MS2 gives WAu (space group Pm-3m) a density of states N(E) averaged over approximately E_F ± 0.4 eV of 1.108 states/eV per atom.
PW91 gives AlSb (110) (13.1 Å thick film) a calculated lowest direct bandgap of 1.301 eV. Experimentally, bulk AlSb (F-43m) has a smallest direct gap of 2.3 eV.